crystal	space group	experiment	theory	remark	result
orthorhombic yttrium barium copper oxide	-	volume 13.33 Å³/atom (diffraction)	r2SCANh	-	volume 13.2 Å³ per atom
spinel cobalt chromite	Fd-3m	a = 8.34 Å (H1_1 (spinel type), diffraction)	revPBE+D3	D3 may have made this false	lattice constant a 8.304 Å